{"compound": "tetragonal zircon bismuth orthovanadate", "system": "(001)-plane biaxial strain: +1.6%, cell clamped out of plane", "method": "HSE06", "theoretical direct band gap [eV]": 3.947}
{"compound": "rhombohedral KBe₂BO₃F₂", "space_group": "R32, no. 155", "system": "(10-10) biaxial strain, ε = -2.25%", "method": "PBEsol", "volume [Å^3/atom]": 11.4, "measured": "unstrained KBe2BO3F2 (R32): volume = 11.78 Å³/atom (diffraction)"}
{"compound": "rhombohedral TiMoC₂", "space_group": "R3m, no. 160", "method": "SevenNet-0 (machine-learned potential)", "remark": "without LO-TO splitting", "top zone-centre optical mode [cm⁻¹]": 673}
{"compound": "orthorhombic ordered Sc₀.₅In₀.₅N", "space_group": "Pmmn, no. 59", "system": "uniaxial strain ε = -1% along [001]", "method": "WC", "theoretical direct band gap [eV]": 1.981}
{"compound": "tetragonal Ca₃SnSe₄", "space_group": "P4/mmm, no. 123", "system": "at 2 gigapascals", "method": "PBEsol", "theoretical band gap [eV]": 0.17}
{"compound": "rhombohedral SrIn₂SnO₆", "space_group": "R3, no. 146", "method": "SevenNet-l3i5 (machine-learned potential)", "B0 [GPa]": 127}
{"compound": "half-Heusler ZrRuSb", "method": "PBEsol", "density of states within about 0.4 eV of the Fermi energy [states/eV per atom]": 1.100, "highest Gamma-point phonon wavenumber of the calculated cell [cm⁻¹]": 211.8}
{"compound": "tetragonal Ta₂Te", "space_group": "P4/nmm, no. 129", "method": "HSE06+D3(BJ)", "density of states within about 0.2 eV of the Fermi energy [states/eV per atom]": 0.580}